DFT results

Crystal; Space group; Case; Method; Result; experiment
KGdPdO3; C2/m, #12; -; HSE06 hybrid DFT; "maximum atomic magnetic moment μ_max 6.86 μB; spontaneous magnetization 0.00 T; energetic preference for ferromagnetism over the lowest-lying alternative ordering -1 meV per magnetic atom"; -
Na3Sr2TaO6; C2/m; -; r²SCAN, of the electrons alone, at long wavelengths; "optical refractive index 1.811; optical anisotropy Δn 0.137"; -
Y2ZrO5; P21/c, #14; -; HSE06 hybrid DFT; theoretical Eg (direct) 6.15 eV; -
(110)-oriented Pd3Te surface; I-4, #82; -; r2SCAN meta-GGA; work function Φ 4.58 eV; -
(01-18)-oriented calcite-type GaBO3 surface; -; -; r²SCAN+rVV10; surface energy σ 1.39 J m⁻²; -
wurtzite AlN; P63mc, #186; no spin; r²SCAN+rVV10; mean atomic volume 10.4 Å³ per atom; AlN (P63mc): volume = 10.43 Å³/atom (diffraction)
ordered Cu2Hg0.6Zn0.4GeS4; C2, #5; -; HSE06 hybrid DFT; theoretical band gap 1.31 eV; -
Hg2InBi5; Cm, #8; -; r²SCAN+rVV10; mean atomic volume 29.7 Å³ per atom; -
Y3As2Te; P-3m1, #164; -; r²SCAN+rVV10; net magnetic moment μ 0.00 μ_B/atom; -
(010)-oriented CaSbF5 surface; Cmcm, #63; -; r²SCAN+rVV10; surface energy σ 0.57 J m⁻²; -
Bi2NiO6; P42/mnm, #136; -; r²SCAN+rVV10; net magnetic moment μ 0.00 μ_B/atom; -
(021)-oriented HfZr3N surface; Pmn21, #31; -; r2SCAN meta-GGA; surface energy σ 1.94 J m⁻²; -
Sr2Sc2O5; Pbam, #55; -; r2SCAN meta-GGA; net magnetic moment μ 0.00 μ_B/atom; -
CaLa2Sb2; P4/mbm, #127; -; r2SCAN meta-GGA; bulk modulus B0 52 GPa; -
RbSb2Se4; P-1, #2; -; an optimally tuned hybrid (PBE-based, with a spin-orbit correction); theoretical Eg^dir − Eg (optimally tuned hybrid) 0.43 eV; -
AgBiO2; P21/m, #11; -; r2SCAN meta-GGA; "mass per unit volume 8.09 g/cm3; decomposition energy (negative if stable) 13 meV per atom; cohesive energy Ec 3.56 eV atom⁻¹"; -